Simulation summary

evGW0@PBEsol predicts that scheelite LaNbO4 (under uniaxial strain of +1.5% in the [001] direction) has a computed minimum direct band gap of 6.637 eV. Experiment gives LaNbO4 (C2/c) an optical gap of 4.35 eV (from a fit that allows for excitons, at an unstated temperature, by diffuse reflectance, on a powder).
HSE predicts that Fe1 K1 O3 (R3, no. 146) has a computed minimum direct band gap of 2.668 eV and a largest local spin magnetic moment μ_spin of 2.778 Bohr magnetons.
PBE0 predicts that Ge1 Si4 Sn1 (P3m1, no. 156) (under 2 GPa pressure) has a computed minimum direct band gap of 1.684 eV.
LDA+SOC gives Cd1 Mg1 S3 Sn1 (P3m1, no. 156) ((11-20) in-plane biaxial strain of +1%) a computed minimum direct band gap of 1.083 eV.